DFT results

GAM predicts that LiIn2BiS2 (space group I-4m2) has a formation energy per atom of -0.39 eV atom⁻¹.
MACE-MPA-0 (machine-learned potential) gives YTiN (space group P4/nmm) a formation energy per atom of -1.11 eV atom⁻¹.
HSE06 predicts that Ga3AlP3N (space group R3m) (remark: doubtful: it includes the strain energy of another functional's geometry) has a formation energy per atom of -0.45 eV atom⁻¹.
SCAN+rVV10 gives BeCu2SnTe4 (space group I-4) a formation energy per atom of -0.19 eV atom⁻¹.
PBEsol predicts that AgInTe2 (space group P-4m2) has a formation energy per atom of -0.21 eV atom⁻¹. In the lab, AgInTe2 (I-42d) shows a formation enthalpy of -115.1 kJ/mol (powder, 298 K, solid-state EMF at 420-489 K).
HSE06 predicts that Hf2N2Se (space group P-3m1) (remark: doubtful: it includes the strain energy of another functional's geometry) has a formation energy per atom of -1.86 eV atom⁻¹.
PET-OMAD-S (machine-learned potential) predicts that InAl2As3 (space group Pmn2_1) has a formation energy per atom of -0.34 eV atom⁻¹.
PET-OMAD-S (machine-learned potential) gives TiNbWN3 (space group Cm) a formation energy per atom of -1.27 eV atom⁻¹.
SevenNet-l3i5 (machine-learned potential) gives Cs2SrZnBi2 (space group P-4m2) a formation energy per atom of -0.49 eV atom⁻¹.
r2SCAN predicts that PbZnSSe (space group P3m1) has a formation energy per atom of -0.72 eV atom⁻¹.
MS0 gives BaSr2Pb3S6 (space group C2/m) (remark: doubtful: it includes the strain energy of another functional's geometry) a formation energy per atom of -1.41 eV atom⁻¹.
WC gives TlNbO4 (space group Pnc2) (remark: doubtful: it includes the strain energy of another functional's geometry) a formation energy per atom of -1.90 eV atom⁻¹.